{"compound": "AlZn4", "space_group": "C2/m", "method": "PBEsol", "electron-phonon resistivity at 300 K [micro-ohm cm]": 6}
{"compound": "WIrCu", "space_group": "P4/nmm", "method": "r2SCAN", "electron-phonon resistivity at 300 K [micro-ohm cm]": 16}
{"compound": "ordered Ba0.5Sr0.5TaO3", "space_group": "P4/mmm", "system": "shear strain of +2.4% between the [001] and [110] directions", "method": "r2SCAN", "electron-phonon resistivity at 300 K [micro-ohm cm]": 10}
{"compound": "Ca2GaPt2", "space_group": "Immm", "method": "PBEsol", "electron-phonon resistivity at 300 K [micro-ohm cm]": 17}
{"compound": "PtPd3", "space_group": "I4/mmm", "method": "PBEsol", "electron-phonon resistivity at 300 K [micro-ohm cm]": 11}
{"compound": "AgBa2", "space_group": "P-3m1", "method": "r2SCAN", "electron-phonon resistivity at 300 K [micro-ohm cm]": 53}
{"compound": "V5RhSi2", "space_group": "P-4m2", "system": "on the lattice of V5RhGa2", "method": "r2SCAN", "electron-phonon resistivity at 300 K [micro-ohm cm]": 56}
{"compound": "Ni2CuIn", "space_group": "I4/mmm", "method": "r2SCAN", "electron-phonon resistivity at 300 K [micro-ohm cm]": 5}
{"compound": "C54-Si2Ti", "system": "uniaxial strain ε = +1.2% along [001]", "method": "r2SCAN", "electron-phonon resistivity at 300 K [micro-ohm cm]": 11, "expt.": "unstrained Si2Ti (C54, Fddd): resistivity 15 μΩ cm"}
{"compound": "AlIn2P3", "space_group": "P-3m1", "system": "-1% (0001) biaxial strain", "method": "r2SCAN", "electron-phonon resistivity at 300 K [micro-ohm cm]": 56}
{"compound": "La2Pt", "space_group": "I4/mcm", "method": "r2SCAN", "electron-phonon resistivity at 300 K [micro-ohm cm]": 76}
{"compound": "AgNi2Sn", "space_group": "P63/mmc", "system": "same cell size and shape as Ni2InSn", "method": "r2SCAN", "electron-phonon resistivity at 300 K [micro-ohm cm]": 14}
{"compound": "C2Mo4SiZn", "space_group": "P-6m2", "method": "PBEsol", "electron-phonon resistivity at 300 K [micro-ohm cm]": 40}
{"compound": "AlCTaZr", "space_group": "P-6m2", "method": "PBEsol", "electron-phonon resistivity at 300 K [micro-ohm cm]": 35}
{"compound": "BaCa2Mg", "space_group": "Fm-3m", "method": "PBEsol", "remark": "doubtful: two programs disagree under PBEsol", "electron-phonon resistivity at 300 K [micro-ohm cm]": 45}
{"compound": "GaLaMgPd2", "space_group": "I-4m2", "method": "r2SCAN", "electron-phonon resistivity at 300 K [micro-ohm cm]": 28}
{"compound": "Ta2W2MoN5", "space_group": "P3m1", "method": "PBEsol", "electron-phonon resistivity at 300 K [micro-ohm cm]": 45}
{"compound": "MgSnTi2", "space_group": "P4/mmm", "method": "PBEsol", "electron-phonon resistivity at 300 K [micro-ohm cm]": 26}
{"compound": "GeNbNi", "space_group": "P63mc", "system": "same cell size and shape as ZrNiGe", "method": "r2SCAN", "electron-phonon resistivity at 300 K [micro-ohm cm]": 111}
{"compound": "B2BaIrRh", "space_group": "I-4m2", "method": "PBEsol", "electron-phonon resistivity at 300 K [micro-ohm cm]": 28}
{"compound": "hexagonal close-packed Ti", "system": "-2.4% uniaxial deformation along [1-100], cell otherwise fixed", "method": "r2SCAN", "electron-phonon resistivity at 300 K [micro-ohm cm]": 46, "expt.": "unstrained Ti (P63/mmc): resistivity 43 μΩ cm (295 K)"}
{"compound": "Pd5SbTi", "space_group": "P4/mmm", "method": "r2SCAN", "electron-phonon resistivity at 300 K [micro-ohm cm]": 43}
{"compound": "CaAl4", "space_group": "I4/mmm", "method": "PBEsol", "electron-phonon resistivity at 300 K [micro-ohm cm]": 22}
{"compound": "AlCuRu", "space_group": "P-3m1", "method": "PBEsol", "electron-phonon resistivity at 300 K [micro-ohm cm]": 16}
{"compound": "AuZn3", "space_group": "P63/mmc", "system": "same cell size and shape as PdZn3", "method": "PBEsol", "electron-phonon resistivity at 300 K [micro-ohm cm]": 5}
{"compound": "NTi", "space_group": "P63/mmc", "method": "r2SCAN", "electron-phonon resistivity at 300 K [micro-ohm cm]": 17, "expt.": "NTi (rock-salt, Fm-3m): resistivity 25 μΩ cm"}
{"compound": "ordered Hf0.5Zr0.5In0.5Ga0.5", "space_group": "P4mm", "method": "PBEsol", "electron-phonon resistivity at 300 K [micro-ohm cm]": 21}
{"compound": "TiTa3Nb2N6", "space_group": "R32", "method": "PBEsol", "electron-phonon resistivity at 300 K [micro-ohm cm]": 24}
{"compound": "alpha-Zr", "space_group": "P63/mmc", "system": "shear strain of +1.5% between the [11-20] and [0001] directions", "method": "r2SCAN", "electron-phonon resistivity at 300 K [micro-ohm cm]": 43, "expt.": "unstrained Zr (P63/mmc): resistivity 42.1 μΩ cm (polycrystal, 293 K, handbook value)"}
{"compound": "Al2C2Nb3Zr", "space_group": "P3m1", "method": "r2SCAN", "electron-phonon resistivity at 300 K [micro-ohm cm]": 31}
{"compound": "BCo2GeLu", "space_group": "I4mm", "method": "PBEsol", "electron-phonon resistivity at 300 K [micro-ohm cm]": 11}
{"compound": "SiTa", "space_group": "Immm", "method": "PBEsol", "electron-phonon resistivity at 300 K [micro-ohm cm]": 29}